r2SCAN+rVV10 gives α-TiNBr (space group Pmmn) (remark: without LO-TO splitting) a highest zone-center phonon frequency of 664 cm-1.
PET-OMat-S (machine-learned potential) predicts that RuCoPdSi6 (space group Imm2) (remark: without LO-TO splitting) has a highest zone-center phonon frequency of 419 cm-1.
MACE-MPA-0 (machine-learned potential) predicts that Ni3GeSi2 (space group Pmm2) (remark: without LO-TO splitting) has a highest zone-center phonon frequency of 341 cm-1.
rev-vdW-DF2 gives h-BN (space group P63/mmc) (+0.8% uniaxial strain along [11-20]) (remark: without LO-TO splitting) a highest zone-center phonon frequency of 1335 cm-1. Measurements on unstrained BN (hexagonal, AA' stacking, P63/mmc) find a highest zone-centre phonon of 1366 cm⁻¹ (Raman spectroscopy).
DFT (PBEsol) gives cubic zirconium nitride (+3% uniaxial deformation along [111]) (remark: without LO-TO splitting) a highest zone-center phonon frequency of 488 cm-1.
GFN1-xTB (tight binding) gives platinum disulfide (PtS2) (space group P-3m1) (-0.8% uniaxial deformation along [1-100]) (remark: without LO-TO splitting) a highest zone-center phonon frequency of 445 cm-1. When PtS2 (P-3m1) is measured, the highest zone-centre phonon is 343 cm⁻¹ (film, Raman).
SevenNet-l3i5 (machine-learned potential) gives ordered Cd0.2Hg0.8Te (space group Imm2) (remark: without LO-TO splitting) a highest zone-center phonon frequency of 135 cm-1. In experiments on Cd0.2Hg0.8Te (alloy, F-43m), the highest zone-centre phonon is 153.7 cm⁻¹ (film, 30 K, far-infrared reflectivity).
PET-OMat-S (machine-learned potential) gives TaNbC2 (space group P-6) (remark: without LO-TO splitting) a highest zone-center phonon frequency of 740 cm-1.
DFT (PBEsol) gives wurtzite gallium phosphide (space group P63mc) (remark: without LO-TO splitting) a highest zone-center phonon frequency of 366 cm-1. In experiments on GaP (zinc blende, F-43m), the highest zone-centre phonon is 367 cm⁻¹ (Raman spectroscopy).
MACE-MPA-0 (machine-learned potential) gives Ba2SrHf3O9 (space group P4/mmm) (remark: without LO-TO splitting) a highest zone-center phonon frequency of 785 cm-1.
MACE-MPA-0 (machine-learned potential) gives ZrTiCrN3 (space group P3m1) (remark: not the ground state; without LO-TO splitting) a highest zone-center phonon frequency of 483 cm-1.
DFT (PBE) gives AgCuAl2 (space group P2/m) ((001) plane strained biaxially by -1.2%) (remark: without LO-TO splitting) a highest zone-center phonon frequency of 314 cm-1.
DFT (PBEsol) predicts that Ga2AlAs3 (space group P3m1) (-1.5% biaxial strain in the (0001) plane) (remark: without LO-TO splitting) has a highest zone-center phonon frequency of 369 cm-1.
rigid-ion Morse (force field) gives GeTi2O6 (space group C222) (remark: without LO-TO splitting) a highest zone-center phonon frequency of 1006 cm-1.
PET-OMAD-S (machine-learned potential) gives beta-CoGa ([110] axis strained by -3.6%, remaining dimensions unchanged) (remark: without LO-TO splitting) a highest zone-center phonon frequency of 281 cm-1.
GFN1-xTB (tight binding) gives SnSi5C6 (space group P3m1) (remark: without LO-TO splitting) a highest zone-center phonon frequency of 880 cm-1.